Simulation summary

Formula & Space group & System & experimental value & Theory & Remark & Electrical resistivity at 300 K [μΩ-cm] \\
\hline
V2CGe & P63/mmc & - & resistivity = 21 μΩ cm (295 K) & r2SCAN & - & 29.4 \\
AuTiZn$_{2}$ & F-43m & on the lattice of TiPdZn2 & - & r2SCAN & - & 33.8 \\
BaLaSi$_{2}$ & Cmcm & - & - & PBEsol & - & 58.0 \\
MgRhRuTi & F-43m & - & - & r2SCAN & - & 11.3 \\
Ti3SnN2 & P63/mmc & - & - & PBEsol & - & 51.8 \\
ZrTiIr & Imma & - & - & r2SCAN & - & 35.7 \\
BNTa$_{4}$ & I-4m2 & - & - & PBEsol & - & 98.9 \\
tetragonal CuO$_{2}$Sr & - & +3.6% uniaxial strain along [110] & - & r2SCAN & - & 14.8 \\
Mo2IrNi & Cmmm & - & - & r2SCAN & - & 18.4 \\
OY$_{3}$ & P6$_{3}$22 & on the lattice of Sc3O & - & r2SCAN & doubtful & 89.1 \\
AlScYZn & F-43m & - & - & r2SCAN & - & 28.5 \\
RuTiV$_{2}$ & Immm & - & - & PBEsol & - & 9.5 \\
BaCu$_{2}$Si & P6$_{3}$/mmc & - & - & PBEsol & - & 22.8 \\
BSi$_{2}$Zr$_{6}$ & P-62m & - & - & PBEsol & - & 74.5 \\
hR24-B$_{3}$W & R-3m & - & - & PBEsol & - & 14.7 \\
Ti3Mo4 & R3m & - & - & r2SCAN & - & 43.6 \\
Ir$_{2}$TiY & P4/mmm & - & - & r2SCAN & - & 34.9 \\
ordered Ba$_{0.5}$Sr$_{0.5}$ZnSi$_{0.5}$Ge$_{0.5}$ & P3m1, trigonal & - & - & r2SCAN & doubtful & 72.7 \\
Ba2SrMg & P4/mmm & on the lattice of Ba2SrZn & - & r2SCAN & - & 76.0 \\
PtNiSi & P3m1 & +3.6% uniaxial strain along [1-100], other dimensions held & unstrained PtNiSi (P-62m): resistivity = 273 μΩ cm (polycrystal, 300 K, four-probe) & r2SCAN & - & 11.3 \\
Hf3TaCN3 & P4/mmm & - & - & PBEsol & - & 15.0 \\
B$_{6}$Hf$_{2}$Mg & P6/mmm & - & - & PBEsol & - & 8.4 \\
C$_{2}$Nb$_{3}$ & R3m & on the lattice of Zr3C2 & - & PBEsol & - & 50.6 \\
Ca$_{4}$InZn & P4/mmm & - & - & PBEsol & - & 32.0 \\